Simulation summary

According to r2SCAN meta-GGA, tetragonal PdO<sub>2</sub> (space group P4<sub>2</sub>/mnm, No. 136) has a heat of formation of -0.4 eV per atom.
According to r2SCAN+rVV10, hexagonal KAuTe (space group P6<sub>3</sub>/mmc, No. 194) has a heat of formation of -0.7 eV per atom.
According to r2SCAN meta-GGA, NiAuPbSn (space group P3m1) has a heat of formation of -0.1 eV per atom.
According to r2SCAN+rVV10, Ba3HgSn2 (space group Pmn21) has a shear modulus μ of 13 GPa and a Young's modulus of elasticity of 33 GPa.
According to r2SCAN meta-GGA, monoclinic NaLiGd<sub>2</sub>O<sub>4</sub> (space group P2<sub>1</sub>, No. 4) has a bulk modulus of 103 GPa.
According to r2SCAN+rVV10, CsScF4 (space group P4/mmm) has a heat of formation of -3.9 eV per atom.
According to r2SCAN meta-GGA, hexagonal RuSb (space group P6<sub>3</sub>/mmc, No. 194) has an atomic volume of 19 A^3/atom. As measured, RuSb (Pnma) has a volume of 18.15 Å³/atom (diffraction).
At the r2SCAN meta-GGA level, orthorhombic BaGe<sub>2</sub> (space group Cmmm, No. 65) shows an atomic volume of 28 A^3/atom. In experiments on BaGe2 (I41/amd), the volume is 27.76 Å³/atom (diffraction).
According to r2SCAN meta-GGA, Cu2Cr2O7Cl2 (space group C2) has a heat of formation of -1.3 eV per atom.
According to r2SCAN meta-GGA, orthorhombic Mn<sub>4</sub>GeS<sub>8</sub> (space group F222, No. 22) has a volumetric mass density of 3.47 g/cm3, an E<sub>compound</sub> − E<sub>competing</sub> phases of 67 meV per atom and a cohesive energy of 3.84 eV per atom.
At the r2SCAN meta-GGA level, tetragonal Fe<sub>4</sub>Co<sub>2</sub>NiIr (space group P4mm, No. 99) shows a heat of formation of -0.1 eV per atom.
At the r2SCAN+rVV10 level, orthorhombic AlOI (space group Pca2<sub>1</sub>, No. 29) shows a volumetric mass density of 4.17 g/cm3, an E<sub>compound</sub> − E<sub>competing</sub> phases of 80 meV per atom and a cohesive energy of 4.80 eV per atom.
At the r2SCAN meta-GGA level, monoclinic Y<sub>4</sub>AsP<sub>2</sub> (space group C2/c, No. 15) shows a heat of formation of -1.6 eV per atom.
According to r2SCAN meta-GGA, 2H-NbS2 (space group P63/mmc) has a volumetric mass density of 4.23 g/cm3, an E<sub>compound</sub> − E<sub>competing</sub> phases of -23 meV per atom, a cohesive energy of 5.33 eV per atom and a total density of states (TDOS) at E<sub>F</sub> of 0.48 per eV per atom. In the lab, NbS2 (P63/mmc) shows a density of 4.41 g/cm³ (hexagonal). In the lab, NbS2 (phase not stated) shows a cohesive energy of 5.68 eV per atom.
According to r2SCAN meta-GGA, MnU2O2Te2 (space group P-4m2) has an atomic volume of 23 A^3/atom.
According to DFT (PBE), cubic LiMnCoSi (space group F-43m, No. 216) has a volumetric mass density of 5.54 g/cm3, an E<sub>compound</sub> − E<sub>competing</sub> phases of 76 meV per atom, a cohesive energy of 4.06 eV per atom and a total density of states (TDOS) at E<sub>F</sub> of 0.41 per eV per atom.
At the r2SCAN+rVV10 level, orthorhombic GeHCl<sub>3</sub> (space group Pnma, No. 62) shows a net spin moment of 0.0 μB/atom.
According to r2SCAN with independent particles and HSE06's gap, where absorption reaches 1 per μm, α-FeO(OH) (gap: HSE06, wavelength: 589, thickness: 500) has an absorption onset (α = 1 μm⁻¹) of 3.74 eV.
At the r2SCAN meta-GGA level, tetragonal Rb<sub>2</sub>Ca<sub>9</sub>Se<sub>9</sub> (space group I4/mmm, No. 139) shows a volumetric mass density of 3.32 g/cm3, an E<sub>compound</sub> − E<sub>competing</sub> phases of 47 meV per atom, a cohesive energy of 4.19 eV per atom and a total density of states (TDOS) at E<sub>F</sub> of 0.15 per eV per atom.
At the r2SCAN+D4 level, C8H8S3 (space group P1) shows an atomic volume of 12 A^3/atom.
At the DFT (PBE) level, monoclinic Ba<sub>2</sub>YBiO<sub>6</sub> (space group C2/m, No. 12) shows an atomic volume of 16 A^3/atom. When Ba2YBiO6 (Fm-3m) is measured, the volume is 15.73 Å³/atom (diffraction).
According to DFT (PBE), orthorhombic TiV<sub>5</sub>B<sub>2</sub> (space group Pmmn, No. 59) has a heat of formation of -0.4 eV per atom.
According to r2SCAN+U+V (U and V by linear response), cubic TlCoCl<sub>3</sub> (space group Pm-3m, No. 221) (element: Co) has a largest atomic magnetic moment from r²SCAN+U+V of 2.73 μ_B.
At the r2SCAN meta-GGA level, orthorhombic Yb<sub>2</sub>Al<sub>3</sub>Sn<sub>3</sub> (space group Cmmm, No. 65) shows a volumetric mass density of 7.42 g/cm3, an E<sub>compound</sub> − E<sub>competing</sub> phases of 44 meV per atom, a cohesive energy of 3.43 eV per atom and a total density of states (TDOS) at E<sub>F</sub> of 0.53 per eV per atom.